At the DFT-PBE level, iridium nickel germanide (IrNiGe) (P6<sub>3</sub>/mmc, No. 194) shows a density of states within about 0.2 eV of the Fermi level of 0.515 states/eV per atom. At the DFT-PBEsol level, vanadium niobium oxide (VNbO<sub>4</sub>) (Cmmm, No. 65) (-3.6% uniaxial strain along [100], other dimensions held) shows a density of states within about 0.2 eV of the Fermi level of 0.641 states/eV per atom, a spin polarisation near the Fermi level of 84.48 %, a largest spin moment on one atom of 1.473 μB, an energy relative to the unstrained cell of 25.64 meV/atom and a uniaxial stress, positive in tension of -20.76 GPa. At the WC level, D019 Ti<sub>3</sub>Ga (remark: doubtful) shows a density of states within about 0.2 eV of the Fermi level of 0.775 states/eV per atom. At the DFT (LDA) level, Ni<sub>2</sub>STe (R3m, No. 160) (-3.6% biaxial strain in the (0001) plane, other dimensions held) shows a density of states within about 0.2 eV of the Fermi level of 0.515 states/eV per atom, a mean Fermi velocity of 5.989 10⁵ m/s, an energy relative to the unstrained cell of 37.02 meV/atom and a mean in-plane stress, positive in tension of -10.70 GPa. According to DFT (LDA), vanadium boride (V<sub>3</sub>B<sub>4</sub>) (Immm, No. 71) (-1% biaxial strain in the (010) plane) has a density of states within about 0.2 eV of the Fermi level of 0.412 states/eV per atom. At the DFT-PBE level, lead niobium ruthenium oxide (Pb<sub>2</sub>NbRuO<sub>6</sub>) (P4/mmm, No. 123) (-1.5% biaxial strain in the (001) plane) shows a density of states within about 0.2 eV of the Fermi level of 0.261 states/eV per atom, a spin polarisation near the Fermi level of -47.04 %, a largest spin moment on one atom of 0.834 μB, an energy relative to the unstrained cell of 7.471 meV/atom and a mean in-plane stress, positive in tension of -5.890 GPa. At the RPBE level, tantalum diarsenide (P6<sub>2</sub>22, No. 180) shows a density of states within about 0.2 eV of the Fermi level of 0.574 states/eV per atom. According to DFT-PBEsol, A15 Mo3Al (Pm-3n) has a density of states within about 0.2 eV of the Fermi level of 0.429 states/eV per atom. According to DFT-PBEsol, In<sub>2</sub>NTe (R-3m, No. 166) has a density of states within about 0.2 eV of the Fermi level of 0.396 states/eV per atom and a mean Fermi velocity of 6.945 10⁵ m/s. According to r2SCAN+D3(BJ), strontium copper nitride (SrCu<sub>2</sub>N<sub>2</sub>) (P2/m, No. 10) (+0.75% biaxial strain in the (010) plane) has a density of states within about 0.2 eV of the Fermi level of 0.619 states/eV per atom. According to DFT-PBEsol, SnTeO<sub>5</sub> (Amm2, No. 38) (remark: doubtful) has a density of states within about 0.2 eV of the Fermi level of 0.130 states/eV per atom. At the PBEsol+D3(BJ) level, Cs<sub>2</sub>AuPI<sub>6</sub> (P4/mmm, No. 123) (remark: doubtful: the k-mesh, or the interpolation on it, may be too coarse) shows a density of states within about 0.2 eV of the Fermi level of 0.165 states/eV per atom. At the DFT-PBEsol level, an atomically thin sheet of PbGeAs<sub>2</sub> (on the lattice of PbSiAs2) shows a density of states within about 0.2 eV of the Fermi level of 0.190 states/eV per atom. At the DFT-PBE level, CoCrSi2 (P21) (+4.5% shear strain between [001] and [010]) shows a density of states within about 0.2 eV of the Fermi level of 0.730 states/eV per atom, a spin polarisation near the Fermi level of -13.28 %, a largest spin moment on one atom of 0.452 μB, an energy relative to the unstrained cell of 7.893 meV/atom and a shear stress of 4.824 GPa. According to WC, nickel (at 4.5 GPa) has a density of states within about 0.2 eV of the Fermi level of 1.614 states/eV per atom, a mean Fermi velocity of 2.883 10⁵ m/s, a spin polarisation near the Fermi level of -79.07 %, a largest spin moment on one atom of 0.655 μB and an enthalpy relative to the hcp structure of -30.82 meV/atom. In the lab, Ni (Fm-3m) at ambient pressure shows an ordered moment of 0.62 μB (for Ni, neutron scattering). According to WC, NaPb3 (P4/mmm) (-0.75% biaxial strain in the (110) plane) (remark: doubtful) has a density of states within about 0.2 eV of the Fermi level of 0.525 states/eV per atom and a mean Fermi velocity of 5.303 10⁵ m/s. At the DFT-PBE level, TiTaC2 (P4/mmm) shows a density of states within about 0.2 eV of the Fermi level of 0.301 states/eV per atom, a mean Fermi velocity of 6.729 10⁵ m/s, a Drude plasma energy (mean over directions) of 6.188 eV, a Drude plasma energy (in the basal plane) of 6.198 eV, a Drude plasma energy (along c) of 6.169 eV and a resistivity times mean free path, ρλ (mean over directions) of 9.486 10⁻¹⁶ Ω m². According to DFT-PBEsol, half-Heusler MgPtSb has a density of states within about 0.2 eV of the Fermi level of 0.413 states/eV per atom and a mean Fermi velocity of 8.074 10⁵ m/s. According to optB88-vdW, molybdenum cobalt nickel silicide (MoCoNiSi<sub>6</sub>) (I4mm, No. 107) (at 6 GPa) has a density of states within about 0.2 eV of the Fermi level of 0.309 states/eV per atom. According to optB88-vdW, monoclinic Pt2 S1 Se1 Te2 (Pm) (-2% isotropic strain within the (001) plane) has a density of states within about 0.2 eV of the Fermi level of 0.295 states/eV per atom, an energy relative to the unstrained cell of 5.896 meV/atom and a mean in-plane stress, positive in tension of -2.124 GPa. According to DFT (r2SCAN), Cr<sub>2</sub>O<sub>2</sub>Se (I4<sub>1</sub>md, No. 109) (at 4.5 GPa) has a density of states within about 0.2 eV of the Fermi level of 0.267 states/eV per atom, a spin polarisation near the Fermi level of 24.47 % and a largest spin moment on one atom of 2.590 μB. At the PW91 level, intermetallic Pt<sub>2</sub>NiCuAl<sub>5</sub> (P3m1, No. 156) (at 4.5 GPa) shows a density of states within about 0.2 eV of the Fermi level of 0.476 states/eV per atom. At the DFT (r2SCAN) level, RuNiCuAl (P4mm) (+1% uniaxial strain along [001]) shows a density of states within about 0.2 eV of the Fermi level of 0.933 states/eV per atom and a mean Fermi velocity of 2.734 10⁵ m/s. According to LAK, HfTiGe2 (Pmma) (+1.5% biaxial strain in the (001) plane, other dimensions held) has a density of states within about 0.2 eV of the Fermi level of 0.453 states/eV per atom. According to DFT (LDA), intermetallic Al<sub>2</sub>CoCu (P4/mmm, No. 123) (+2.4% uniaxial strain along [110], other dimensions held) has a density of states within about 0.2 eV of the Fermi level of 0.514 states/eV per atom, a mean Fermi velocity of 4.310 10⁵ m/s, an energy relative to the unstrained cell of 6.777 meV/atom and a uniaxial stress, positive in tension of 7.290 GPa. At the DFT (r2SCAN) level, diplatinum silicide (P6<sub>3</sub>/mmc, No. 194) shows a density of states within about 0.2 eV of the Fermi level of 0.377 states/eV per atom. According to AM05, strontium niobium titanium oxide (Sr<sub>2</sub>NbTiO<sub>6</sub>) (P4/mmm, No. 123) (-1.6% uniaxial strain along [001]) has a density of states within about 0.2 eV of the Fermi level of 0.200 states/eV per atom. At the revTPSS level, zirconium palladium silicide (ZrPdSi<sub>2</sub>) (Pmn2<sub>1</sub>, No. 31) shows a density of states within about 0.2 eV of the Fermi level of 0.267 states/eV per atom. At the DFT (r2SCAN) level, RuNiGe4 (R-3m) (-1% uniaxial strain along [11-20]) shows a density of states within about 0.2 eV of the Fermi level of 0.429 states/eV per atom. According to DFT (LDA), a sheet of Zr2VWS8 (remark: not the ground state) has a density of states within about 0.2 eV of the Fermi level of 0.602 states/eV per atom. At the DFT-PBE level, Ta3Nb3Si4 (Amm2) (+0.8% biaxial strain in the (001) plane) shows a density of states within about 0.2 eV of the Fermi level of 0.632 states/eV per atom, an energy relative to the unstrained cell of 2.150 meV/atom and a mean in-plane stress, positive in tension of 2.858 GPa. According to DFT-PBEsol, Mo (Im-3m) has a density of states within about 0.2 eV of the Fermi level of 0.618 states/eV per atom, a mean Fermi velocity of 7.958 10⁵ m/s, a shear modulus (Hill average) of 125.4 GPa, a Young's modulus (Hill average) of 327.4 GPa, an elastic constant C11 of 494.8 GPa and an elastic constant C12 of 173.4 GPa. In the lab, Mo (Im-3m) shows a shear modulus of 116 GPa (bcc), a Young's modulus of 324 GPa (bcc), a C11 of 460 GPa (bcc) and a C12 of 173 GPa (bcc).